NiCu2Al in R-3m by DFT (LDA) => average DOS within approximately ±0.2 eV of the Fermi level 0.601 states/eV per atom, ⟨v_F⟩ 4.416 10⁵ m/s
W3HfS4Se4 in No. 187 by GFN1-xTB (tight binding) => average volume per atom 18.9 Å3/atom
HgZn5S6 (mercury zinc sulfide) in No. 6 by DFT (r2SCAN) => theoretical density 4.854 g cm⁻³, average nearest-neighbor distance 2.345 Å, unit-cell edge length a 6.714 Å, b 3.858 Å, unit-cell parameter c 9.509 Å, lattice parameter β (conventional cell) 90.19 degrees
hcp ruthenium, +2.25% biaxial strain in the (0001) plane by rev-vdW-DF2 => average volume per atom 14.2 Å3/atom; vs lab value: unstrained Ru (P63/mmc): volume 13.55 Å³/atom (diffraction)
anti-CdI2-type tantalum hemicarbide, +1.2% biaxial strain in the (0001) plane by PET-MAD-S 1.6 (machine-learned potential) => strain energy E_s 5.914 meV per atom, average of the two in-plane principal stresses (tension taken as positive) 5.759 GPa
Lu2ScAlO6 (lutetium scandium aluminum oxide) in No. 87 by DFT (r2SCAN) (remark: doubtful) => hole eff. mass (directional harmonic avg.) 1.334 mₑ
BiSBr, sheet, -0.75% biaxial strain in its plane by DFT (PBEsol) (remark: doubtful: the k-points may have missed a band edge, or a crossing of bands) => hole eff. mass (directional harmonic avg.) 0.786 mₑ
Ag-Al compound AgAl in No. 187, +0.8% biaxial strain in the (0001) plane by EAM (force field) (remark: doubtful: it relaxed to a cell whose proportions differ from the given one's by over 8%) => average volume per atom 17.0 Å3/atom; vs lab value: unstrained AgAl (R-3m): volume 17.18 Å³/atom (diffraction)